Computed values

trigonal zirconia in P3121, using the TiO2 cell parameters / WC / reciprocal of the direction-averaged inverse hole effective mass: 2.468 m0
trirutile Ta2VO6, under biaxial strain of +1% in the (001) plane / DFT (PBEsol) (remark: not the ground state) / magnetic moment per atom: 0.32 Bohr magnetons per atom
triclinic C11H13ClN2O in P-1, +1% axial strain in the [100] direction / HSE06+D3 / volume per atom: 9.6 Å^3/atom; vs experimental value: unstrained C11H13ClN2O (P-1): volume = 9.93 Å³/atom (296 K, diffraction)
trigonal HfMoVTe6 in P3m1 / MS-PBEl / mean density of states in a window of roughly ±0.2 eV centred on E_F: 0.442 states/eV per atom / near-E_F spin polarization: 32.65 % / max. atomic spin moment m_s: 1.614 Bohr magnetons
hexagonal Sc2S in P63mc / r2SCAN meta-GGA / volume per atom: 20.8 Å^3/atom
rhombohedral Rh2Cu2Zn in R-3m / PET-OMat-S (machine-learned potential) / bulk modulus: 161 GPa
monoclinic Au2Ag3 in P2/m / DFT-LDA / volume per atom: 16.4 Å^3/atom
trigonal SrCuO6I in P-31c / r2SCAN meta-GGA / calculated energy band gap: 0.00 eV
CuAgAl2Te4 in Ama2 / DFT-LDA (remark: doubtful: it includes the strain energy of another functional's geometry) / formation enthalpy: -0.20 eV per atom
triclinic Cs2NaLi2Br5 in P1, -3% axial strain in the [100] direction / DFT (PBEsol) / reciprocal of the direction-averaged inverse hole effective mass: 1.763 m0 / E(ε) − E(0): 1.438 meV atom⁻¹ / stress along the uniaxial loading direction (positive for tension): -0.469 GPa
hexagonal NaGaPH in P63mc / DSH / calculated direct band gap: 3.606 eV / median energy of optical transitions: 6.008 eV
tetragonal Au5NiAs in P4/mmm / r2SCAN meta-GGA / unit-cell parameter a: 4.044 Å / c-axis lattice parameter: 7.588 Å / D_calc: 14.97 g/cm³ / average distance from each atom to its closest neighbor: 2.758 Å
C6H8As2 in P21/c / HSE06+D3(BJ) / calculated direct band gap: 1.729 eV / reciprocal of the direction-averaged inverse hole effective mass: 0.469 m0
NbW7 in P4/mmm, +2.4% uniaxial strain along [110] / GFN1-xTB (tight binding) / E(ε) − E(0): 8.435 meV atom⁻¹ / stress along the uniaxial loading direction (positive for tension): 6.500 GPa
monoclinic As2SSe2 in C2/m / HSE06+D3(BJ) (remark: doubtful: it includes the strain energy of another functional's geometry) / formation enthalpy: -0.12 eV per atom
trigonal Ba6NiAg in P-31c / r2SCAN meta-GGA / second-order elastic constant C33: 25.09 GPa / second-order elastic constant C44: 5.43 GPa / Poisson's ratio (Voigt–Reuss–Hill average): 0.272 / longitudinal acoustic velocity (polycrystalline average): 2.237 km s⁻¹ / transverse sound velocity v_t of the polycrystalline aggregate: 1.253 km s⁻¹ / elastic-constant Debye temperature T_D: 111.2 K